## O8S2Zr [P-3m1]
a learned potential, harmonic, on a structure that the potential relaxed and DFT didn't results
frequency of the softest zone-centre optic mode with a machine-learning interatomic potential (negative when imaginary): 52 cm^-1
ω_max(Γ) (MLIP, no LO-TO splitting): 1383 cm^-1
lowest phonon frequency at cell-doubling wavevectors from a machine-learning potential (negative if imaginary): 61 cm^-1
imaginary soft-mode frequency from an ML potential (most negative value, 0 if none): 0 cm^-1
MLIP maximum phonon frequency: 1436 cm^-1
mean phonon frequency ⟨ω⟩ (MLIP): 527 cm^-1

## LaRh4H6 [P-6m2]
a learned potential, harmonic, on a structure that the potential relaxed and DFT didn't results
frequency of the softest zone-centre optic mode with a machine-learning interatomic potential (negative when imaginary): -594 cm^-1
ω_max(Γ) (MLIP, no LO-TO splitting): 1303 cm^-1
lowest phonon frequency at cell-doubling wavevectors from a machine-learning potential (negative if imaginary): -763 cm^-1
imaginary soft-mode frequency from an ML potential (most negative value, 0 if none): -763 cm^-1
MLIP maximum phonon frequency: 1303 cm^-1

## AgCsSe3Sn [Cmcm], element: Cs
a learned potential, harmonic, on a structure that the potential relaxed and DFT didn't results
frequency of the softest zone-centre optic mode with a machine-learning interatomic potential (negative when imaginary): -65 cm^-1
ω_max(Γ) (MLIP, no LO-TO splitting): 212 cm^-1
lowest phonon frequency at cell-doubling wavevectors from a machine-learning potential (negative if imaginary): -65 cm^-1
imaginary soft-mode frequency from an ML potential (most negative value, 0 if none): -65 cm^-1
MLIP maximum phonon frequency: 220 cm^-1

## Ba4CaO7Sr2 [Imm2]
a learned potential, harmonic, on a structure that the potential relaxed and DFT didn't results
frequency of the softest zone-centre optic mode with a machine-learning interatomic potential (negative when imaginary): 46 cm^-1
ω_max(Γ) (MLIP, no LO-TO splitting): 529 cm^-1
lowest phonon frequency at cell-doubling wavevectors from a machine-learning potential (negative if imaginary): 24 cm^-1
imaginary soft-mode frequency from an ML potential (most negative value, 0 if none): 0 cm^-1
MLIP maximum phonon frequency: 573 cm^-1
mean phonon frequency ⟨ω⟩ (MLIP): 197 cm^-1

## Ba3Au2 [P4/mbm]
a learned potential, harmonic, on a structure that the potential relaxed and DFT didn't results
frequency of the softest zone-centre optic mode with a machine-learning interatomic potential (negative when imaginary): 40 cm^-1
ω_max(Γ) (MLIP, no LO-TO splitting): 103 cm^-1
lowest phonon frequency at cell-doubling wavevectors from a machine-learning potential (negative if imaginary): 24 cm^-1
imaginary soft-mode frequency from an ML potential (most negative value, 0 if none): 0 cm^-1
MLIP maximum phonon frequency: 103 cm^-1
mean phonon frequency ⟨ω⟩ (MLIP): 62 cm^-1

## LiBF4 [Pna21]
a learned potential, harmonic, on a structure that the potential relaxed and DFT didn't results
frequency of the softest zone-centre optic mode with a machine-learning interatomic potential (negative when imaginary): 67 cm^-1
ω_max(Γ) (MLIP, no LO-TO splitting): 1179 cm^-1
lowest phonon frequency at cell-doubling wavevectors from a machine-learning potential (negative if imaginary): 45 cm^-1
imaginary soft-mode frequency from an ML potential (most negative value, 0 if none): 0 cm^-1
MLIP maximum phonon frequency: 1210 cm^-1
mean phonon frequency ⟨ω⟩ (MLIP): 457 cm^-1

## K4AgSnBi2 [Pma2]
PET-MAD, harmonic, on a structure that the potential relaxed and DFT didn't results
frequency of the softest zone-centre optic mode with a machine-learning interatomic potential (negative when imaginary): -35 cm^-1
ω_max(Γ) (MLIP, no LO-TO splitting): 168 cm^-1
lowest phonon frequency at cell-doubling wavevectors from a machine-learning potential (negative if imaginary): -37 cm^-1
imaginary soft-mode frequency from an ML potential (most negative value, 0 if none): -37 cm^-1
MLIP maximum phonon frequency: 170 cm^-1

## B3Ca4NaO9 [C2]
a learned potential, harmonic, on a structure that the potential relaxed and DFT didn't results
frequency of the softest zone-centre optic mode with a machine-learning interatomic potential (negative when imaginary): 48 cm^-1
ω_max(Γ) (MLIP, no LO-TO splitting): 1343 cm^-1
lowest phonon frequency at cell-doubling wavevectors from a machine-learning potential (negative if imaginary): -5 cm^-1
imaginary soft-mode frequency from an ML potential (most negative value, 0 if none): -21 cm^-1
MLIP maximum phonon frequency: 1450 cm^-1

## CsTe4 [P21/c]
a learned potential, harmonic, on a structure that the potential relaxed and DFT didn't results
frequency of the softest zone-centre optic mode with a machine-learning interatomic potential (negative when imaginary): -7 cm^-1
ω_max(Γ) (MLIP, no LO-TO splitting): 183 cm^-1
lowest phonon frequency at cell-doubling wavevectors from a machine-learning potential (negative if imaginary): -8 cm^-1
imaginary soft-mode frequency from an ML potential (most negative value, 0 if none): -8 cm^-1
MLIP maximum phonon frequency: 184 cm^-1

## AsNb3Te3 [P63/m], element: Te
a learned potential, harmonic, on a structure that the potential relaxed and DFT didn't results
frequency of the softest zone-centre optic mode with a machine-learning interatomic potential (negative when imaginary): 58 cm^-1
ω_max(Γ) (MLIP, no LO-TO splitting): 265 cm^-1
lowest phonon frequency at cell-doubling wavevectors from a machine-learning potential (negative if imaginary): 31 cm^-1
imaginary soft-mode frequency from an ML potential (most negative value, 0 if none): 0 cm^-1
MLIP maximum phonon frequency: 277 cm^-1
mean phonon frequency ⟨ω⟩ (MLIP): 163 cm^-1

## ScMoO4 [C2/m]
a learned potential, harmonic, on a structure that the potential relaxed and DFT didn't results
frequency of the softest zone-centre optic mode with a machine-learning interatomic potential (negative when imaginary): 55 cm^-1
ω_max(Γ) (MLIP, no LO-TO splitting): 850 cm^-1
lowest phonon frequency at cell-doubling wavevectors from a machine-learning potential (negative if imaginary): 26 cm^-1
imaginary soft-mode frequency from an ML potential (most negative value, 0 if none): 0 cm^-1
MLIP maximum phonon frequency: 892 cm^-1
mean phonon frequency ⟨ω⟩ (MLIP): 390 cm^-1

## Al3B4Na3O12 [I-43d], element: Na
a learned potential, harmonic, on a structure that the potential relaxed and DFT didn't results
frequency of the softest zone-centre optic mode with a machine-learning interatomic potential (negative when imaginary): -66 cm^-1
ω_max(Γ) (MLIP, no LO-TO splitting): 1431 cm^-1
lowest phonon frequency at cell-doubling wavevectors from a machine-learning potential (negative if imaginary): -69 cm^-1
imaginary soft-mode frequency from an ML potential (most negative value, 0 if none): -69 cm^-1
MLIP maximum phonon frequency: 1431 cm^-1

## xenotime YPO4 [I41/amd], element: Y
a learned potential, harmonic, on a structure that the potential relaxed and DFT didn't results
frequency of the softest zone-centre optic mode with a machine-learning interatomic potential (negative when imaginary): 116 cm^-1
ω_max(Γ) (MLIP, no LO-TO splitting): 1081 cm^-1
lowest phonon frequency at cell-doubling wavevectors from a machine-learning potential (negative if imaginary): 71 cm^-1
imaginary soft-mode frequency from an ML potential (most negative value, 0 if none): 0 cm^-1
MLIP maximum phonon frequency: 1221 cm^-1
mean phonon frequency ⟨ω⟩ (MLIP): 497 cm^-1
observed: highest zone-centre phonon 1058 cm⁻¹ (Raman)

## BaSr2GaS4Cl [I4/mcm]
a learned potential, harmonic, on a structure that the potential relaxed and DFT didn't results
frequency of the softest zone-centre optic mode with a machine-learning interatomic potential (negative when imaginary): 69 cm^-1
ω_max(Γ) (MLIP, no LO-TO splitting): 391 cm^-1
lowest phonon frequency at cell-doubling wavevectors from a machine-learning potential (negative if imaginary): 55 cm^-1
imaginary soft-mode frequency from an ML potential (most negative value, 0 if none): 0 cm^-1
MLIP maximum phonon frequency: 422 cm^-1
mean phonon frequency ⟨ω⟩ (MLIP): 172 cm^-1

## CaPrCu2 [Fm-3m]
a learned potential, harmonic, on a structure that the potential relaxed and DFT didn't results
frequency of the softest zone-centre optic mode with a machine-learning interatomic potential (negative when imaginary): 74 cm^-1
ω_max(Γ) (MLIP, no LO-TO splitting): 193 cm^-1
lowest phonon frequency at cell-doubling wavevectors from a machine-learning potential (negative if imaginary): 51 cm^-1
imaginary soft-mode frequency from an ML potential (most negative value, 0 if none): 0 cm^-1
MLIP maximum phonon frequency: 193 cm^-1
mean phonon frequency ⟨ω⟩ (MLIP): 111 cm^-1

## Mg2RuGe [P63/mmc]
a learned potential, harmonic, on a structure that the potential relaxed and DFT didn't results
frequency of the softest zone-centre optic mode with a machine-learning interatomic potential (negative when imaginary): 87 cm^-1
ω_max(Γ) (MLIP, no LO-TO splitting): 302 cm^-1
lowest phonon frequency at cell-doubling wavevectors from a machine-learning potential (negative if imaginary): 50 cm^-1
MLIP maximum phonon frequency: 315 cm^-1

## Na2GeO3 [Cmc21], element: Na
a learned potential, harmonic, on a structure that the potential relaxed and DFT didn't results
frequency of the softest zone-centre optic mode with a machine-learning interatomic potential (negative when imaginary): 139 cm^-1
ω_max(Γ) (MLIP, no LO-TO splitting): 827 cm^-1
lowest phonon frequency at cell-doubling wavevectors from a machine-learning potential (negative if imaginary): 55 cm^-1
imaginary soft-mode frequency from an ML potential (most negative value, 0 if none): 0 cm^-1
MLIP maximum phonon frequency: 890 cm^-1
mean phonon frequency ⟨ω⟩ (MLIP): 347 cm^-1

## Ba2LaI2Br5 [P21/m]
a learned potential, harmonic, on a structure that the potential relaxed and DFT didn't results
frequency of the softest zone-centre optic mode with a machine-learning interatomic potential (negative when imaginary): 11 cm^-1
ω_max(Γ) (MLIP, no LO-TO splitting): 157 cm^-1
lowest phonon frequency at cell-doubling wavevectors from a machine-learning potential (negative if imaginary): 10 cm^-1
MLIP maximum phonon frequency: 165 cm^-1
mean phonon frequency ⟨ω⟩ (MLIP): 91 cm^-1
E_ZP (ML potential): 16.9 meV atom⁻¹

## Cl2Cs2F3Pd [I4/mmm]
a learned potential, harmonic, on a structure that the potential relaxed and DFT didn't results
frequency of the softest zone-centre optic mode with a machine-learning interatomic potential (negative when imaginary): 2 cm^-1
ω_max(Γ) (MLIP, no LO-TO splitting): 601 cm^-1
lowest phonon frequency at cell-doubling wavevectors from a machine-learning potential (negative if imaginary): -21 cm^-1
imaginary soft-mode frequency from an ML potential (most negative value, 0 if none): -21 cm^-1
MLIP maximum phonon frequency: 616 cm^-1

## ClH [P63/m]
a learned potential, harmonic, on a structure that the potential relaxed and DFT didn't results
frequency of the softest zone-centre optic mode with a machine-learning interatomic potential (negative when imaginary): 38 cm^-1
ω_max(Γ) (MLIP, no LO-TO splitting): 2904 cm^-1
lowest phonon frequency at cell-doubling wavevectors from a machine-learning potential (negative if imaginary): -57 cm^-1
imaginary soft-mode frequency from an ML potential (most negative value, 0 if none): -122 cm^-1
MLIP maximum phonon frequency: 2917 cm^-1
observed: ClH (Cmc21): highest zone-centre phonon 2748 cm⁻¹ (77 K, vibrational spectroscopy)

## K2Ni3Te4 [Fmmm]
a learned potential, harmonic, on a structure that the potential relaxed and DFT didn't results
frequency of the softest zone-centre optic mode with a machine-learning interatomic potential (negative when imaginary): 63 cm^-1
ω_max(Γ) (MLIP, no LO-TO splitting): 270 cm^-1
lowest phonon frequency at cell-doubling wavevectors from a machine-learning potential (negative if imaginary): 18 cm^-1
imaginary soft-mode frequency from an ML potential (most negative value, 0 if none): 0 cm^-1
MLIP maximum phonon frequency: 271 cm^-1
mean phonon frequency ⟨ω⟩ (MLIP): 129 cm^-1

## Ge2Hf3Ir3Si [P-62m]
a learned potential, harmonic, on a structure that the potential relaxed and DFT didn't results
frequency of the softest zone-centre optic mode with a machine-learning interatomic potential (negative when imaginary): 35 cm^-1
ω_max(Γ) (MLIP, no LO-TO splitting): 374 cm^-1
lowest phonon frequency at cell-doubling wavevectors from a machine-learning potential (negative if imaginary): 26 cm^-1
imaginary soft-mode frequency from an ML potential (most negative value, 0 if none): 0 cm^-1
MLIP maximum phonon frequency: 393 cm^-1
mean phonon frequency ⟨ω⟩ (MLIP): 169 cm^-1

## RbLiSiO3 [Cc]
a learned potential, harmonic, on a structure that the potential relaxed and DFT didn't results
frequency of the softest zone-centre optic mode with a machine-learning interatomic potential (negative when imaginary): 56 cm^-1
ω_max(Γ) (MLIP, no LO-TO splitting): 1044 cm^-1
lowest phonon frequency at cell-doubling wavevectors from a machine-learning potential (negative if imaginary): 49 cm^-1
imaginary soft-mode frequency from an ML potential (most negative value, 0 if none): 0 cm^-1
MLIP maximum phonon frequency: 1126 cm^-1
mean phonon frequency ⟨ω⟩ (MLIP): 424 cm^-1

## BaNbO2N [P4/nmm]
a learned potential, harmonic, on a structure that the potential relaxed and DFT didn't results
frequency of the softest zone-centre optic mode with a machine-learning interatomic potential (negative when imaginary): 94 cm^-1
ω_max(Γ) (MLIP, no LO-TO splitting): 823 cm^-1
lowest phonon frequency at cell-doubling wavevectors from a machine-learning potential (negative if imaginary): 66 cm^-1
imaginary soft-mode frequency from an ML potential (most negative value, 0 if none): 0 cm^-1
MLIP maximum phonon frequency: 935 cm^-1
mean phonon frequency ⟨ω⟩ (MLIP): 322 cm^-1